r2SCAN gives LaRu2Si2 [I4/mmm] (no spin) a net magnetization of 0.0 μB per atom. r2SCAN+rVV10 predicts that Ba3Si2As4 [C2/c] has a bulk modulus B_0 of 43 GPa. r2SCAN+U predicts that SnMnTeO₆ [P321] (remark: the magnetic order is undecided) has a net magnetization of 0.2 μB per atom. In experiments on it, the saturation moment per atom is 0.5444 μB (chiral trigonal, MnSb2O6 type, powder, 2.5 K, pulsed-field magnetisation). HSE06 predicts that ordered Ga₁.₅Al₀.₅O₃ [R3̄] has a computed minimum vertical gap between the valence and conduction bands of 5.42 eV. Measurements on Ga1.5Al0.5O3 (alloy, monoclinic beta, C2/m) find a band gap of 5.15 eV (film, XPS energy loss onset). PBEsol predicts that a VHfGe(001) slab [I4/mmm] has a work function Φ of 3.2 eV. r2SCAN+U gives AlFeO₃ [R3̄] a max. atomic moment of 3.95 μB, a magnetization of 0.00 T and a lowest energy among non-FM spin configurations, referenced to FM of -13 meV per magnetic atom. As measured, AlFeO3 (orthorhombic, Pna21) has a saturation moment per atom of 0.08 μB (powder, approximate, spontaneous magnetization per Fe). r2SCAN predicts that LiPtZn3 [Cmcm] has a bulk modulus B_0 of 109 GPa. HSE06 gives MoAg₂Te₄O₁₂ [C2/c] a computed minimum vertical gap between the valence and conduction bands of 3.37 eV and a computed band gap in the presence of spin-orbit coupling of 3.31 eV. r2SCAN gives Ta₃ZrLaO₁₁ [C2] a net magnetization of 0.0 μB per atom. G₀W₀@r2SCAN (with r2SCAN's spin-orbit coupling added) gives InAsSe₃ [Cmc2₁] a computed G0W0+SOC direct band gap of 1.41 eV and a computed minimum direct gap minus fundamental gap from G0W0 with spin-orbit coupling of 0.37 eV. r2SCAN gives SnCo₈Sc₃ [P3m1] a cell volume per atom of 14 Å^3/atom. r2SCANh predicts that Ti15VO24 [P1] has a cell volume per atom of 10 Å^3/atom. r2SCAN+rVV10 predicts that a Cd₂HgSeS₂(100) slab [Cmc2₁] has a surface formation energy of 0.4 J m⁻². AFQMC on cohesion (against r2SCAN) gives chalcopyrite cadmium silicon arsenide [I4̄2d] an AFQMC correction to E_coh of 0.05 eV atom⁻¹. r2SCAN predicts that NiTa [R3̄m] (remark: the magnetic order is undecided) has a net magnetization of 0.1 μB per atom. HSE06 predicts that CdNaRbO₂ [C2/c] has a computed minimum vertical gap between the valence and conduction bands of 2.57 eV.